Calculated properties

Crystal; Space group; Case; Theory; Result; lab value
Al3Be28C14N3; Imm2; -; r²SCAN; net spin moment 0.00 μ_B/atom; -
Ir3CrKP4; P2; -; r²SCAN; "mass per unit volume 6.34 g/cm^3; energy above the convex hull of competing phases 181 meV atom⁻¹; cohesive energy per atom 4.89 eV/atom"; -
AgPd4Ba; Cmmm; -; r²SCAN; net spin moment 0.00 μ_B/atom; -
IrNi2Re; I-4m2; -; PBE; "G-modulus 119.9 GPa; E 317 GPa"; -
EuLiSb; Pnma; U: 5, valence: 2; r2SCAN+U, with Eu²⁺ and U = 5 eV; "uppermost filled 4f level position calculated with r2SCAN + Hubbard U -1.8 eV; energy position of the first unoccupied 4f state from r²SCAN+U 8.5 eV"; -
Mn2Sc; Cmcm; -; r²SCAN; "G-modulus 60 GPa; E 138 GPa"; -
Y2Ca5Ge2Si8; Amm2; -; r²SCAN; "maximum local magnetic moment 0.05 Bohr magnetons; spontaneous magnetization 0.02 T; absolute spin polarisation at the Fermi level 1 %; lowest energy among non-FM spin configurations, referenced to FM 8 meV per magnetic atom"; -
CNCl; P-3m1; -; r2SCAN+D4; volume 26.8 Å³/atom; CNCl (Pmmn): volume 21.63 Å³/atom (diffraction)
ZrPSe; P4/nmm; -; r²SCAN; net spin moment 0.00 μ_B/atom; -
ZnCuCsSe2; Cccm; -; r2SCAN+rVV10; ΔEf -0.87 eV/atom; -
SrLiSb; Pnma; -; HSE06; calculated Eg^dir 1.18 eV; -
Ag2CsPO4; I-42m; -; HSE06; net spin moment 0.00 μ_B/atom; -
Th2AsON; P3m1; -; r2SCANh; "calculated Eg^dir 1.86 eV; mass per unit volume 9.51 g/cm^3; energy above the convex hull of competing phases -23 meV atom⁻¹"; -
MnPbO3; P6_3mc; -; r2SCAN+U; ΔEf -1.61 eV/atom; -
V2FeO7; C2/c; -; r2SCAN+U; mass per unit volume 2.90 g/cm^3; -
PbSe; R3m; -; PBE; volume 36.7 Å³/atom; PbSe (Fm-3m): volume 28.71 Å³/atom (diffraction)